DFT results

Task: estimate the RPBE result for a thin (11-20)-oriented layer of ordered Sc0.5In0.5N (film thickness ~7 Å).
Answer: electron affinity (EA) 3.10 eV

Q: What does EAM (force field) give for the (11-20) surface of FeNiCu (space group P3m1) (5.0 Å film)?
A: The specific surface energy is 1.81 J m-2.

Task: estimate the DFT (LDA) result for a neutral Zr interstitial in Zr2N2S (space group P63/mmc) (40-atom cell).
Answer: calculated electronic gap between occupied and empty levels 0.000 eV

Q: What does PBE+D3 give for ordered Mg0.4Cd0.2Hg0.4S (space group No. 119)?
A: The elastic stiffness constant C13 is 54.14 GPa, the elastic stiffness constant C33 is 64.67 GPa, the elastic stiffness constant C44 is 21.49 GPa, the Poisson's ratio (Hill) is 0.389, the longitudinal wave velocity of the polycrystalline aggregate is 4.005 km s⁻¹ and the polycrystalline transverse sound velocity is 1.710 km s⁻¹.

Q: What does PET-OMat-S (machine-learned potential) give for Ga2InPSb2 (space group No. 44)?
A: The atomic volume is 28.8 Å3/atom.

Task: estimate the SevenNet-0 (machine-learned potential) result for ordered TiAl0.5Ga0.5O3 (space group No. 146).
Answer: formation energy per atom -2.60 eV/atom

Q: What does LAK give for guanajuatite (Bi2Se3) (remark: doubtful: it includes the strain energy of another functional's geometry)?
A: The formation energy per atom is -0.34 eV/atom.
Experimentally, Bi2Se3 (R-3m) has a formation enthalpy of -33.45 kcal/mol (298 K, thermochemical measurement).

Task: estimate the PET-OMat-S (machine-learned potential) result for V_S^× (site 1 of 3) in MoTiS3Te (space group No. 156) (24-atom supercell, referenced to the pure elements) (remark: doubtful: it includes the strain energy of another functional's geometry).
Answer: defect formation enthalpy ΔHf 1.27 eV

Q: What does PET-OMat-S (machine-learned potential) give for W2P3N (space group Cm)?
A: The atomic volume is 14.7 Å3/atom.

Q: What does DFT-PBE give for Si_Ge^× in ordered Si1.5Ge0.5C (space group No. 25) (24 atoms per supercell)?
A: The average outward displacement of the defect's nearest neighbors is -0.054 Å and the largest displacement magnitude among host-lattice atoms is 0.123 Å.

Task: estimate the DFT-PBE result for A-type Y2O3.
Answer: atomic volume 13.8 Å3/atom
Measurements on Y2O3 (Ia-3) find a volume of 14.87 Å³/atom (diffraction).

Q: What does MACE-MPA-0 (machine-learned potential) give for the (001) facet of FeNi (space group No. 12) (17.0 Å thick film)?
A: The specific surface energy is 2.73 J m-2.